Calculated properties

A neutral O vacancy (site 4 of 8) in ordered Mg0.125Zn0.875O (#160) (48-atom cell) was studied in DD-r2SCANH, where its computed widest gap near the Fermi level equals 2.723 eV and its computed gap between filled and empty levels equals 2.723 eV.
Ag2 Al2 La1 (#139) was studied in PBEsol, where its density of states within about 0.2 eV of the Fermi level equals 0.640 states/eV per atom, its shear modulus (Hill average) equals 30.92 GPa, its Young's modulus (Hill average) equals 82.66 GPa, its elastic constant C11 equals 129.6 GPa, its elastic constant C12 equals 45.60 GPa and its elastic constant C13 equals 74.41 GPa.
O substituting for F in NaRhF6 (Fm-3m) (16.7% O) was studied in v2-sregTM, where its spin polarisation near the Fermi level equals 30.95 %, its net spin moment of the cell equals 2.999 μB and its largest spin moment on one atom equals 1.313 μB.
Within PET-OMat-S+D3(BJ) (machine-learned potential), bismuth sulfide bromide (#11) is found to have a volume of 30 Å³ per atom. In experiments on BiSBr (Pnma), the volume is 26.00 Å³/atom (diffraction).
Within PBEsol, copper(I) oxide(101) (#96) (7.0 Å film) (remark: doubtful: the cells may differ in a second way, such as a distortion that only some of them made, so their differences needn't come from the stated change) is found to have an electron affinity of 4.6 eV. Measurements on Cu2O (cuprite, Pn-3m) find an electron affinity of 3.1 eV (300 K, approximate value).
Within HSE06, Cd2 Cs1 P2 Rb1(11-20) (#164) (4.4 Å film) is found to have an electron affinity of 0.9 eV.
Within BEEF-vdW, Au2 La1 Zn2(100) (#139) (8.2 Å film) (remark: doubtful: it includes the strain energy of another functional's geometry) is found to have a surface energy of 0.9 J/m².
Au1 Ba2 N1 (#160) was studied in HISS, where its computed smallest direct gap equals 1.502 eV and its hole mass (harmonic mean over directions) equals 1.012 m_e.
Within GAM, a Mg atom occupying an Al lattice site in zinc aluminum selenide (#121) (1 in 10) is found to have a substitution energy of 0.1 eV.
Ge3 Na1 Si3 (#36) was studied in r2SCAN, where its density of states within about 0.4 eV of the Fermi level equals 0.239 states/eV per atom and its highest zone-centre vibration of the computed cell equals 434.9 cm⁻¹.
Cd3 S2 Te3 Zn2(11-20) (#160) (4.3 Å film) was studied in r2SCAN+D3(BJ)+SOC (remark: doubtful: it includes the strain energy of another functional's geometry), where its surface energy equals 0.3 J/m².
Within mTASK, Cu1 Ni3 (#44) is found to have a net magnetic moment of 0.5 μB per atom.